At the DFT (PBEsol) level, trigonal Pd-In compound PdIn (space group #156) shows a volume per atom of 18.8 Å3/atom.

At the PET-MAD-S 1.6 (machine-learned potential) level, SnWO5 (space group Pm) (at 12 GPa) shows a volume per atom of 12.2 Å3/atom.

According to PET-OMAD-S (machine-learned potential), trigonal LiNaOS (space group #156) has a volume per atom of 16.2 Å3/atom.

According to DFT (PBE), tetragonal Zr-Ag compound Zr2Ag (space group #139) (+2% [100] uniaxial strain) has a volume per atom of 21.6 Å3/atom. As measured, unstrained Zr2Ag (I4/mmm) has a volume of 21.08 Å³/atom (diffraction).

According to DFT-LDA, tetragonal Sr2ZrSnO6 (strontium zirconium tin oxide) (space group #87) (+0.8% [001] uniaxial strain) has a volume per atom of 13.2 Å3/atom.

At the rigid-ion Morse (force field) level, cubic ordered Ba0.5Ca0.5TiO3 (space group #225) (under biaxial strain of +1% in the (110) plane) shows a volume per atom of 12.3 Å3/atom.

At the r2SCAN+SOC level, rock-salt ZrN (space group Fm-3m) shows a volume per atom of 12.1 Å3/atom. As measured, it has a volume of 11.99 Å³/atom (diffraction).

According to DFT (PBEsol), gold has a volume per atom of 17.3 Å3/atom. Experimentally, it has a volume of 16.88 Å³/atom (293 K, diffraction).

According to DFT (PBEsol), rhombohedral C2MnNiO6 (space group #148) has a volume per atom of 9.3 Å3/atom.

At the DFT (PBEsol) level, monoclinic ordered Mg0.5Zn0.5SnO3 (space group #6) shows a volume per atom of 11.8 Å3/atom.

At the SevenNet-0 (machine-learned potential) level, monoclinic Mn-Fe-Ni compound MnFeNi (space group #8) (-1.5% [010] uniaxial strain) shows a volume per atom of 10.6 Å3/atom.

At the DFT (PBEsol) level, C15 Al2Sc shows a volume per atom of 17.8 Å3/atom.

At the MACE-MPA-0 (machine-learned potential) level, orthorhombic NaLi2S3 (sodium lithium sulfide) (space group #38) shows a volume per atom of 19.5 Å3/atom.

At the PET-OMat-S (machine-learned potential) level, monoclinic HfTi2N3 (hafnium titanium nitride) (space group #12) (under biaxial strain of +1.5% in the (001) plane) shows a volume per atom of 10.6 Å3/atom.

At the DFT (r2SCAN) level, monoclinic Co3GePtSi3 (space group #6) (under biaxial strain of +2.4% in the (001) plane) shows a volume per atom of 13.0 Å3/atom.

At the PBE+D3(BJ) level, tetragonal Br2Fe2O5Sr3 (space group #139) (+2.25% [001] uniaxial strain) shows a volume per atom of 16.7 Å3/atom. In experiments on unstrained Br2Fe2O5Sr3 (I4/mmm), the volume is 16.56 Å³/atom (diffraction).